{"formula": "calcite-type gallium borate", "xc": "r2SCAN+D4", "lattice constant a [Å]": 4.564, "lattice constant c [Å]": 14.143, "experimental value": "a = 4.566, c = 14.176 Å (single crystal, 100 K, single-crystal X-ray diffraction)"}
{"formula": "CsCl-type TmCd", "sg": "Pm-3m, No. 221", "xc": "DFT-PBEsol", "bulk modulus [GPa]": 69}
{"formula": "rock salt silver chloride", "sg": "Fm-3m, No. 225", "case": "based on the r2SCAN crystal structure", "xc": "r2SCANh", "theoretical band gap [eV]": 2.27, "experimental value": "band gap 3.25 eV (rock salt, indirect)"}
{"formula": "CeN", "sg": "Fm-3m", "xc": "PET-OMat (a learned potential that was trained on PBE), at its own relaxed structure and not DFT's", "energy of formation [eV per atom]": -1.50, "experimental value": "formation enthalpy -326 kJ/mol, or -1.69 eV/atom (rock salt)"}
{"formula": "intermetallic YNiAl2", "sg": "Cmcm, No. 63", "xc": "DFT-PBE", "volume [Å³ per atom]": 17.9}
{"formula": "orthorhombic nickel monosilicide", "sg": "Pnma, No. 62", "xc": "revPBE", "lattice constant a [Å]": 5.204, "lattice constant b [Å]": 3.375, "lattice constant c [Å]": 5.651, "experimental value": "a = 5.18, b = 3.34, c = 5.62 Å (diffraction, on the paper's own axes)"}
{"formula": "ilmenite magnesium titanate", "xc": "PET-OMat (a learned potential that was trained on PBE), at its own relaxed structure and not DFT's", "energy of formation [eV per atom]": -2.95, "experimental value": "formation enthalpy -1573.6 kJ/mol"}
{"formula": "Ti2SnC MAX phase", "sg": "P63/mmc", "xc": "SCAN", "elastic constant C33 [GPa]": 284, "elastic constant C44 [GPa]": 106, "elastic constant C66 [GPa]": 97.8}
{"formula": "cubic Laves phase lanthanum dialuminide", "sg": "Fd-3m, No. 227", "xc": "r2SCAN0", "isotropic shear modulus [GPa]": 49.5, "isotropic Young's modulus [GPa]": 121, "isotropic Poisson's ratio": 0.220, "elastic constant C11 [GPa]": 156, "elastic constant C12 [GPa]": 29.9, "elastic constant C13 [GPa]": 29.9, "experimental value": "C11 144 GPa"}
{"formula": "Pb3BiV3O12 (lead bismuth vanadium oxide)", "sg": "Cc, No. 9", "xc": "vdW-DF-cx", "energy of formation [eV per atom]": -1.99}
{"formula": "eitelite Na2Mg(CO3)2", "xc": "B3LYP", "lattice constant a [Å]": 4.951, "lattice constant c [Å]": 16.599, "experimental value": "a = 4.946, c = 16.422 Å (diffraction)"}
{"formula": "Li2GeO3 (lithium metagermanate)", "sg": "Cmc2_1, No. 36", "xc": "rVV10", "isotropic shear modulus [GPa]": 41.3, "isotropic Young's modulus [GPa]": 104, "isotropic Poisson's ratio": 0.265, "elastic constant C11 [GPa]": 129, "elastic constant C12 [GPa]": 47.9, "elastic constant C13 [GPa]": 47.7}
{"formula": "intermetallic NbRh3", "sg": "Pm-3m, No. 221", "xc": "MACE-MPA-0 (a learned potential that was trained on PBE), at its own relaxed structure and not DFT's", "energy of formation [eV per atom]": -0.52}
{"formula": "palladosilicide (palladium silicide)", "xc": "r2SCAN0", "lattice constant a [Å]": 6.415, "lattice constant c [Å]": 3.487, "experimental value": "a = 6.496 Å (Fe2P type (C22), Pd-rich limit)"}
{"formula": "Hf3Ge2 (hafnium germanide)", "sg": "P4/mbm, No. 127", "xc": "optB88-vdW", "lattice constant a [Å]": 7.139, "lattice constant c [Å]": 3.694, "experimental value": "a = 7.06, c = 3.72 Å (U3Si2 type)"}
{"formula": "intermetallic TmPt2", "sg": "Fd-3m, No. 227", "xc": "r2SCAN+D3", "volume [Å³ per atom]": 17.9, "experimental value": "volume 17.97 Å³/atom (diffraction)"}
{"formula": "CsPbI2Br", "sg": "Pnma, No. 62", "case": "geometry from r2SCAN plus rVV10 nonlocal correlation", "xc": "HISS", "theoretical least direct gap [eV]": 2.55}
{"formula": "K2Te", "sg": "Fm-3m", "xc": "HSEsol", "volume [Å³ per atom]": 44.2, "experimental value": "volume 45.15 Å³/atom (diffraction)"}
{"formula": "NiNb2O6 (nickel niobate)", "sg": "Pbcn, No. 60", "xc": "r2SCANh", "spin moment of Ni [μB]": 1.70}
{"formula": "ICl (iodine monochloride)", "sg": "P2_1/c, No. 14", "xc": "DFT-PBE", "remark": "it relaxed far from the starting structure", "volume [Å³ per atom]": 49.8, "experimental value": "volume 35.72 Å³/atom (diffraction)"}
{"formula": "helvine (Be3Mn4Si3O12S)", "xc": "r2SCAN+rVV10", "spin moment of Mn [μB]": 4.02}
{"formula": "zinc-blende AlAs", "sg": "F-43m", "xc": "DFT-r2SCAN", "electronic permittivity": 8.11, "experimental value": "electronic permittivity 8.16 (zincblende)"}
{"formula": "CaZn2N2 (calcium zinc nitride)", "sg": "P-3m1, No. 164", "xc": "DFT-PBE", "theoretical least direct gap [eV]": 0.64, "experimental value": "band gap 1.8 eV (trigonal P-3m1, powder, 300 K, diffuse reflectance)"}
{"formula": "Magnéli phase tetravanadium heptoxide", "xc": "rev-vdW-DF2", "volume [Å³ per atom]": 10.0, "experimental value": "volume 10.04 Å³/atom (diffraction)"}